Calculated properties

Crystal, Symmetry, System, Theory, Remark, Result, experiment
Al1 In1 N4 Y2, Pm, -, HSE06, -, calculated widest gap near the Fermi level 2.039 eV; calculated gap between filled and empty levels 2.039 eV, -
Ba1 Ge1 O5 Zr1, C2/c, "neutral Vac_Ba defect, 32-atom simulation cell", HSE06, -, calculated widest gap near the Fermi level 3.296 eV; calculated gap between filled and empty levels 2.146 eV; net spin moment of the cell 2 μB; largest spin moment on one atom 0.490 μB, -
Co1 O2 Rb5 Te1, P4/mmm, -, DD-r2SCANH, doubtful, calculated widest gap near the Fermi level 2.526 eV, -
Mg1 Pb1 S3 Sn1, P3m1, "neutral Pb_Sn defect, 24-atom simulation cell", mTASK, -, calculated widest gap near the Fermi level 1.085 eV; calculated gap between filled and empty levels 1.085 eV, -
Ca1 S8 Sr1 Y4, R3m, "neutral Vac_S defect (next to 1 Ca, 1 Sr and 2 Y), 28-atom simulation cell", DD-PBE0, -, calculated widest gap near the Fermi level 2.388 eV; calculated gap between filled and empty levels 1.308 eV, -
thortveitite (Sc2Si2O7), C2/m, -, MS0, -, calculated widest gap near the Fermi level 5.247 eV; calculated gap between filled and empty levels 5.247 eV, -
Cd1 S5 Se1 Zn5, R3, "neutral Se_S defect (site 3 of 3), 48-atom simulation cell", r2SCAN, -, calculated widest gap near the Fermi level 2.333 eV; calculated gap between filled and empty levels 2.333 eV, -
Re1 S1 Se1, I-4m2, "neutral H_i defect, 24-atom simulation cell", HSEsol, -, calculated widest gap near the Fermi level 0.681 eV; calculated gap between filled and empty levels 0.000 eV, "undoped Re1 S1 Se1 (alloy, P-1): optical gap = 1.39 eV (exciton peak in optical absorption)"
Ag1 Ga1 O8 Se2, C2/m, -, r2SCAN+D3(BJ)-ATM, -, calculated widest gap near the Fermi level 1.886 eV; calculated gap between filled and empty levels 1.886 eV, -
HfS3, P21/m, "Ni substituting for S (site 3 of 3), 4.17% Ni", HISS+SOC, -, calculated widest gap near the Fermi level 2.090 eV; calculated gap between filled and empty levels 2.090 eV, "undoped HfS3 (ZrSe3 type, P21/m): optical gap = 2.8 eV (optical absorption)"
C1 N1, Pnnm, "Ga_N defect, 1 in every 24 substituted", LDA, -, calculated widest gap near the Fermi level 2.799 eV; calculated gap between filled and empty levels 2.799 eV, -
Ag2 Sn1 Te3, Cc, -, r2SCANh, doubtful, calculated widest gap near the Fermi level 0.400 eV; calculated gap between filled and empty levels 0.400 eV, "Ag2 Sn1 Te3 (phase not stated): band gap = 0.08 eV (thermal gap, transport)"
Ba1 Co1 H6 K1, F-43m, -, PBEsol, -, calculated widest gap near the Fermi level 1.727 eV; calculated gap between filled and empty levels 1.727 eV, -
B1 Mg3 N3, P6_3/m, "neutral B_i defect, 28-atom simulation cell", HSE06, -, calculated widest gap near the Fermi level 0.974 eV; calculated gap between filled and empty levels 0.974 eV; net spin moment of the cell 1 μB; largest spin moment on one atom 0.291 μB, -
Ra2PdO3, Immm, -, HISS, -, calculated widest gap near the Fermi level 2.383 eV; calculated gap between filled and empty levels 2.383 eV, -
Zr3TiO8, P-43m, -, HSE06, -, calculated widest gap near the Fermi level 5.228 eV; calculated gap between filled and empty levels 5.228 eV, -
RbK2I3, Immm, "Sr substituting for K, 1 in 10", PBEsol, doubtful: it relaxed to a cell whose proportions differ from the given one's by over 8%, calculated widest gap near the Fermi level 3.717 eV; calculated gap between filled and empty levels 0.000 eV, -
Ba3MoO6, P21/c, "Rb substituting for Ba (6-fold site), 1 in 12", r2SCAN, -, calculated widest gap near the Fermi level 1.856 eV; calculated gap between filled and empty levels 0.468 eV, -
Ni2GeO4, Fd-3m, "Cl substituting for O, 1 in 32", DSH, -, calculated widest gap near the Fermi level 2.147 eV; calculated gap between filled and empty levels 1.107 eV; net spin moment of the cell 31 μB; largest spin moment on one atom 1.831 μB, -
NiO, R-3m, -, HSE06+SOC, -, "calculated widest gap near the Fermi level 4.862 eV; calculated gap between filled and empty levels 4.862 eV; largest spin moment on one atom 1.602 μB; largest orbital moment on one atom, in size 0.159 μB", "band gap = 4.0 eV (powder, O K-edge x-ray emission and absorption), ordered moment = 2 μB (rhombohedral, for Ni, neutron diffraction)"
BaSr11Ti2O16, Pmmm, -, HSE06, -, calculated widest gap near the Fermi level 4.283 eV; calculated gap between filled and empty levels 4.283 eV, -
Cd4Hg2S3Se3, Pmm2, "P substituting for Se (site 1 of 3), 1 in 6", HSE06, -, calculated widest gap near the Fermi level 0.860 eV; calculated gap between filled and empty levels 0.000 eV, -
Cu2 I4 Zn1, P-42m, "Ga_Zn defect, 1 in every 4 substituted", HSE06, -, calculated widest gap near the Fermi level 1.297 eV; calculated gap between filled and empty levels 0.614 eV; net spin moment of the cell 1 μB; largest spin moment on one atom 0.276 μB, "Cu2 I4 Zn1 (I-42m): band gap = 3.1 eV (film, optical absorption)"
Cs3RbBr4, I4/mmm, "K substituting for Rb, 1 in 5", LDA, -, calculated widest gap near the Fermi level 3.894 eV; calculated gap between filled and empty levels 3.894 eV, -
Cl3 Cr1 Rb1, C2/c, "Sb_Cr defect (site 2 of 2), 1 in every 8 substituted", DD-PBE0, not the ground state, calculated widest gap near the Fermi level 3.132 eV; calculated gap between filled and empty levels 3.132 eV; net spin moment of the cell 29 μB; largest spin moment on one atom 3.613 μB, -
Ba1 Cr1 O6 Se1, C2, -, HSE06, -, calculated widest gap near the Fermi level 2.602 eV; calculated gap between filled and empty levels 2.602 eV; largest spin moment on one atom 2.024 μB, -
Cs3 Mo2 Na1 O8, P-3m1, "neutral Vac_O defect (2-fold site), 28-atom simulation cell", HSE06, -, calculated widest gap near the Fermi level 3.044 eV; calculated gap between filled and empty levels 2.752 eV, -
Sr3CaS4, Cmmm, -, LDA, -, calculated widest gap near the Fermi level 2.292 eV; calculated gap between filled and empty levels 2.292 eV, -
Bi2Si3O9, P63/m, "W substituting for Si, 1 in 6", DD-RSH-CAM, doubtful, calculated widest gap near the Fermi level 4.025 eV, -
Ca3 N3 Nb1, Cmcm, "O_N defect (6-fold site), 1 in every 12 substituted", DD-r2SCANH, "doubtful: the k-mesh, or the interpolation on it, may be too coarse", calculated widest gap near the Fermi level 0.563 eV, -
Zn4S2SeTe, P-4m2, "neutral Se vacancy, 32-atom cell", HSE06, -, calculated widest gap near the Fermi level 2.154 eV; calculated gap between filled and empty levels 2.154 eV, -
Cr1 F6 Tl1, R-3, "neutral Vac_F defect, 32-atom simulation cell", PBEsol, -, calculated widest gap near the Fermi level 0.351 eV; calculated gap between filled and empty levels 0.019 eV, -